First-principles data

[r2SCAN+rVV10] F₄H₈MgN₂ (space group P2₁/c, #14): atomic volume = 7 Å³ per atom
[r2SCAN+rVV10] CuFr₂S₄V (space group Fddd, #70): atomic volume = 29 Å³ per atom
[r2SCAN+U] Cs₃Np₂O₉Sr (space group P3m1, #156): atomic volume = 18 Å³ per atom
[r2SCAN+rVV10] C₁₁H₉Cl₂NO₂ (space group P-1, #2): atomic volume = 11 Å³ per atom
[r²SCAN] Ce₂Ni₅Zn₂ (space group R-3m, #166): atomic volume = 15 Å³ per atom; vs experimental value: volume 14.42 Å³/atom (293 K, diffraction)
[r2SCAN+U] CoO₅S (space group C2/c, #15): atomic volume = 11 Å³ per atom
[r²SCAN] Ag₂LaMg₃ (space group P6/mmm, #191): atomic volume = 23 Å³ per atom
[r²SCAN] HfMn₂W (space group P4/mmm, #123): atomic volume = 14 Å³ per atom
[r²SCAN] CrKNaO₄ (space group P3m1, #156): atomic volume = 15 Å³ per atom
[r²SCAN] TiTa2Ge6 (space group C222): atomic volume = 16 Å³ per atom
[r2SCAN+U] LuO₄U (space group R-3m, #166): atomic volume = 13 Å³ per atom
[r²SCAN] Pt₅Rh₅W₂ (space group C2/m, #12): atomic volume = 15 Å³ per atom
[r²SCAN] Bi₂CTi₄ (space group I4/mmm, #139): atomic volume = 19 Å³ per atom
[r²SCAN] BaCu12Si6 (space group R-3m): atomic volume = 15 Å³ per atom
[r²SCAN] CuLi₅O₂S (space group P4/mmm, #123): atomic volume = 12 Å³ per atom
[r2SCAN+U] FeCrO4F (space group C2/c): atomic volume = 13 Å³ per atom